Calculated properties

monoclinic Al15C8BiS8 (space group C2) by r2SCANh -> mean atomic volume 15.7 Å³/atom
(100) tetragonal InDy2Ge2 surface (space group P4/mbm) by DFT (r2SCAN) -> E_surf 0.85 J/m2
trigonal BaGeP2O8 (space group P-3) by r2SCAN+rVV10 -> elastic shear modulus 55 GPa, Young modulus 131 GPa
YRh3As2 (space group C2/m), (11-3) surface by RPBE -> ΔE_O (RPBE) -0.074 eV, adsorption energy of OOH calculated with the RPBE functional 2.67 eV, RPBE ΔΔE_ads (O − OOH) -2.75 eV
orthorhombic GaHo3Se2 (space group Immm) by hybrid DFT (HSE06) (remark: 4f levels left out) -> computed bandgap 0.00 eV
Y2GeS (space group I41/amd), neutral S vacancy, S-rich by DFT (r2SCAN) -> defect formation energy 5.13 eV
(100) tetragonal VGdO4 surface (space group I41/amd) by RPBE -> ΔE_H (RPBE) 0.50 eV
triclinic ordered CuIn0.5Al0.5Te1.875S0.125 (space group P1) by DFT (r2SCAN) -> K_0 53 GPa
In5Bi2Te (space group I4/mcm) by r2SCAN+rVV10 -> mean atomic volume 28.5 Å³/atom
trigonal NbTi3Ge2C2 (space group P3m1) by DFT (r2SCAN) -> crystal density 6.23 g/cm^3, E_hull (compound itself excluded from the hull) 19 meV atom⁻¹, E_coh 6.25 eV per atom, D(E_F) 0.46 per eV per atom
hexagonal IrSc6Te2 (space group P-62m) by DFT (r2SCAN) -> E_form -0.91 eV per atom
perovskite NiGdO3 (space group Pnma) by r2SCAN+U (remark: the magnetic order is undecided) -> net spin moment 1.60 Bohr magnetons per atom; vs lab value: saturation moment per atom 1.5 μB (powder, in a saturating field, 2 K, magnetization to 14 T)